DFT results

Task: estimate the an optimally tuned hybrid (PBE-based, with a spin-orbit correction) result for La$_{2}$O$_{2}$Te (lanthanum oxytelluride) (I4/mmm, #139).
Answer: min. direct gap minus E$_{g}$ (optimally tuned hybrid DFT) 0.19 eV

Task: estimate the VASP (PBEsol) result for GaAs with Zn impurities at 10^16.3 cm⁻³, grown at 850 °C under conditions corresponding to 0.35 on a scale from anion-poor (0) to anion-rich (1).
Answer: log₁₀ of the hole density in cm⁻³ 16.63, common logarithm of the compensating charge per cubic centimetre 12.72, log₁₀ of the solubility C$_{sol}$ in cm⁻³ 20.54 and supersaturation of the dopant -1.42 eV

Task: estimate the r²SCAN result for Rb$_{3}$MgH$_{5}$ (Immm, #71).
Answer: average volume per atom 19 Å^3/atom
In experiments on Rb3MgH5 (P4/ncc), the volume is 22.23 Å³/atom (diffraction).

Q: What does r²SCAN give for PbCdBr$_{3}$ (R$\bar{3}$, #148)?
A: The electronic dielectric permittivity ε$_{el}$ (r2SCAN meta-GGA) is 4.96.